First-principles data

NaCl-type strontium telluride, -1.5% biaxial strain in the (001) plane | GW (G0W0@PBE) | theoretical band gap E<sub>g</sub> 2.72 eV; vs measured: unstrained SrTe (Fm-3m): smallest direct gap = 3.6 eV (optical spectroscopy)
fluorite-type In<sub>2</sub>Pt, on the lattice of PtSn2 | GGA-PBEsol (remark: without LO-TO splitting) | highest optical phonon frequency at Γ 126 1/cm
Sb2Se2Te, sheet, -1.6% biaxial strain in its plane | LDA (remark: doubtful) | conduction band minimum below the vacuum level 4.66 eV
SnAgTeSe [R3m] | PET-OMat-S (machine-learned potential) | volume 25.9 A^3/atom